{"compound": "YTeCl", "space_group": "P63mc", "system": "(11-20) surface, 6.4 Å film", "method": "GGA-PBEsol", "electron affinity [eV]": 3.46}
{"compound": "ordered Mg0.5Cd0.5S", "space_group": "R-3m", "system": "(11-20) slab, slab thickness = 11.4 Å", "method": "GGA-PBE", "calculated band gap [eV]": 0.86}
{"compound": "trigonal barium disilicide", "system": "(11-20) slab, slab thickness = 10.1 Å", "method": "r²SCAN", "density of states within about 0.2 eV of the Fermi level [states/eV per atom]": 0.291}
{"compound": "ordered Si0.5Ge0.25Sn0.25", "space_group": "P3m1", "method": "GGA-PBEsol", "volume [Å³ per atom]": 23.9}
{"compound": "KLaC4", "space_group": "C2", "system": "neutral C vacancy (5-fold site), 24-atom cell", "method": "HSE06@PBE", "remark": "doubtful", "calculated widest gap near the Fermi level [eV]": 1.448}
{"compound": "MoNbN2", "space_group": "Pmm2", "system": "neutral interstitial nitrogen, 32 atoms/cell", "method": "r²SCAN", "density of states within about 0.4 eV of the Fermi level [states/eV per atom]": 0.341}
{"compound": "Ge2SnN4", "space_group": "R3m", "method": "r²SCAN", "remark": "doubtful", "hole mass (harmonic mean over directions) [m_e]": 1.158}
{"compound": "Ti6C5N", "space_group": "P-3m1", "system": "titanium-site hafnium (site 3 of 3), 4.17% Hf substitution", "method": "r²SCAN", "lattice constant a [Å]": 3.065, "lattice constant c [Å]": 15.00, "mean distance from the doped site to its 6 nearest neighbours [Å]": 2.220, "change in volume per atom [%]": 1.032}
{"compound": "ordered PbS0.5Se0.5", "space_group": "R-3m", "method": "HSE", "calculated band gap [eV]": 0.73, "experiment": "PbS0.5Se0.5 (alloy, Fm-3m): band gap = 0.33 eV (300 K)"}
{"compound": "Os2P2NCl", "space_group": "Pc", "method": "PET-OMAD-S (machine-learned potential)", "lowest optical phonon at the zone centre (negative if imaginary) [cm⁻¹]": 124.2}
{"compound": "Sc4Y3N7", "space_group": "R3m", "method": "AM05", "remark": "doubtful: it includes the strain energy of another functional's geometry", "formation energy [eV per atom]": -1.82}
{"compound": "ordered In0.5Al0.125Ga0.375N", "space_group": "Pm", "method": "DFT-LDA", "electron effective mass [electron masses]": 0.11}
{"compound": "BiSbP2O8", "space_group": "Pm", "method": "GGA-PBEsol", "volume [Å³ per atom]": 13.4}
{"compound": "CdI2-type hafnium diselenide", "system": "two-dimensional crystal, 1-layer slab", "method": "PBE0@PBE", "ionization energy [eV]": 6.29}
{"compound": "TiPbBr6", "space_group": "R3", "system": "two-dimensional crystal, 1-layer slab", "method": "PBE+D3(BJ)", "cleavage energy [J/m²]": 0.21}
{"compound": "cuprous chromite", "space_group": "C2/m", "method": "rSCAN", "largest spin moment on one atom [μB]": 2.676, "experiment": "CuCrO2 (R-3m): ordered moment = 2.8 μB (for Cr, give or take 0.2, the largest moment of an elliptical helix, at 5 K, by neutron diffraction, on a single crystal)"}